{"compound": "NbMo5", "space_group": "P2/m", "method": "PET-MAD-S 1.6 (machine-learned potential)", "formation energy from the elements [eV atom⁻¹]": -0.03}
{"compound": "C8 Fe6 Os1 Ru1", "space_group": "R3", "method": "PET-OMat-S (machine-learned potential)", "formation energy from the elements [eV atom⁻¹]": 0.54}
{"compound": "YCuAs2", "space_group": "P4/nmm", "method": "PET-OMat-S (machine-learned potential)", "formation energy from the elements [eV atom⁻¹]": -0.82}
{"compound": "Pt1 S1 Se3 V1", "space_group": "Pm", "system": "two-dimensional structure, 1 layer", "method": "DFT (LDA)", "remark": "doubtful: it includes the strain energy of another functional's geometry", "formation energy from the elements [eV atom⁻¹]": -0.48}
{"compound": "C54 TiGe₂", "space_group": "Fddd", "method": "DFT (LDA)", "remark": "doubtful: it includes the strain energy of another functional's geometry", "formation energy from the elements [eV atom⁻¹]": -0.53}
{"compound": "RbNiCl3", "space_group": "P63/mmc", "method": "rSCAN", "remark": "doubtful: it includes the strain energy of another functional's geometry", "formation energy from the elements [eV atom⁻¹]": -1.54}
{"compound": "Ge2NBr", "space_group": "Pmn21", "method": "DFT (LDA)", "formation energy from the elements [eV atom⁻¹]": -0.30}
{"compound": "Hg5 S1 Se2 Te2", "space_group": "R3m", "method": "PET-MAD-S 1.6 (machine-learned potential)", "formation energy from the elements [eV atom⁻¹]": -0.21}
{"compound": "Hg1 Pd6 Zn1", "space_group": "P6̄m2", "method": "PET-OMAD-S (machine-learned potential)", "formation energy from the elements [eV atom⁻¹]": -0.22}
{"compound": "Bi1 Br1 Cd1 S2", "space_group": "C2/m", "method": "DFT (LDA)", "remark": "doubtful: it includes the strain energy of another functional's geometry", "formation energy from the elements [eV atom⁻¹]": -0.70}
{"compound": "Si2 Ti1 Zr1", "space_group": "Pmn2₁", "method": "DFT (LDA)", "remark": "doubtful: it includes the strain energy of another functional's geometry", "formation energy from the elements [eV atom⁻¹]": -0.92}
{"compound": "Pd1 Si2 Ti1", "space_group": "Pmc2₁", "method": "AM05", "remark": "doubtful: it includes the strain energy of another functional's geometry", "formation energy from the elements [eV atom⁻¹]": -0.57}
{"compound": "AlVTe4", "space_group": "P2/m", "method": "SevenNet-0 (machine-learned potential)", "remark": "doubtful: it includes the strain energy of another functional's geometry", "formation energy from the elements [eV atom⁻¹]": -0.35}
{"compound": "Cd1 Hg1 Mg1 Te4 Zn1", "space_group": "I4̄", "method": "PET-OMat-S (machine-learned potential)", "formation energy from the elements [eV atom⁻¹]": -0.49}
{"compound": "O4 Ti1 Zr1", "space_group": "P2₁", "method": "MACE-MPA-0 (machine-learned potential)", "formation energy from the elements [eV atom⁻¹]": -3.30, "expt.": "O4 Ti1 Zr1 (orthorhombic alpha-PbO2 type, disordered, Pbcn): formation enthalpy = -2015 kJ/mol (powder, 298 K, oxide-melt solution calorimetry with tabulated oxide enthalpies)"}
{"compound": "VWN2", "space_group": "Imm2", "method": "DFT-r2SCAN", "formation energy from the elements [eV atom⁻¹]": -0.86}
{"compound": "Mg2 O6 Sn1 Zr1", "space_group": "I4/m", "method": "DFT-r2SCAN", "formation energy from the elements [eV atom⁻¹]": -2.53}
{"compound": "Br3 Cl3 Cs2 Pb2", "space_group": "Fmmm", "method": "PBE+D3(BJ)", "formation energy from the elements [eV atom⁻¹]": -1.61}
{"compound": "Ga3 In1 S2 Se2", "space_group": "P3m1", "method": "PBE+D3(BJ)", "formation energy from the elements [eV atom⁻¹]": -0.59}
{"compound": "Al2 Co1", "space_group": "P3̄m1", "method": "MACE-MPA-0 (machine-learned potential)", "formation energy from the elements [eV atom⁻¹]": -0.06}
{"compound": "As2 Ir2 La1", "space_group": "P4/nmm", "method": "PET-OMat-S (machine-learned potential)", "formation energy from the elements [eV atom⁻¹]": -0.80}
{"compound": "Al2 C3 Cs3 Nb1", "space_group": "P6̄2m", "method": "PET-OMat-S (machine-learned potential)", "formation energy from the elements [eV atom⁻¹]": 0.52}
{"compound": "Au1 Cu1", "space_group": "P6̄m2", "method": "DFT-PBEsol", "remark": "doubtful: it includes the strain energy of another functional's geometry", "formation energy from the elements [eV atom⁻¹]": 0.05, "expt.": "Au1 Cu1 (phase not stated): formation enthalpy = -4.46 kcal/mol (298.15 K)"}
{"compound": "Li2 O6 Ta1 V1", "space_group": "R3", "method": "DFT (LDA)", "formation energy from the elements [eV atom⁻¹]": -2.84}
{"compound": "As1 Br1 W1", "space_group": "Pm", "method": "DFT-r2SCAN", "remark": "doubtful: it includes the strain energy of another functional's geometry", "formation energy from the elements [eV atom⁻¹]": 0.00}
{"compound": "Al1 In1 N4 Sc2", "space_group": "C2/m", "method": "DFT-PBEsol", "remark": "doubtful: it includes the strain energy of another functional's geometry", "formation energy from the elements [eV atom⁻¹]": -1.45}
{"compound": "Co2 Ni1 Rh1", "space_group": "Pmm2", "method": "PET-OMat-S (machine-learned potential)", "formation energy from the elements [eV atom⁻¹]": 0.03}
{"compound": "La1 Se3 Y2", "space_group": "Immm", "method": "r2SCAN+rVV10", "remark": "doubtful: it includes the strain energy of another functional's geometry", "formation energy from the elements [eV atom⁻¹]": -2.11}
{"compound": "Bi1 Sb1 Se2 Te1", "space_group": "R3m", "method": "PBE+D3(BJ)", "formation energy from the elements [eV atom⁻¹]": -0.25}
{"compound": "Ag1 Cu1 Ti2", "space_group": "P4mm", "method": "DFT-PBE", "remark": "doubtful: it includes the strain energy of another functional's geometry", "formation energy from the elements [eV atom⁻¹]": -0.07}
{"compound": "Ge1 Se2", "space_group": "Fdd2", "method": "optB88-vdW", "remark": "doubtful: it includes the strain energy of another functional's geometry", "formation energy from the elements [eV atom⁻¹]": -0.17, "expt.": "Ge1 Se2 (phase not stated): formation enthalpy = -93.2 kJ/mol (298.15 K)"}
{"compound": "As1 P1 Ta1", "space_group": "C2/m", "method": "DFT-r2SCAN", "formation energy from the elements [eV atom⁻¹]": -0.62}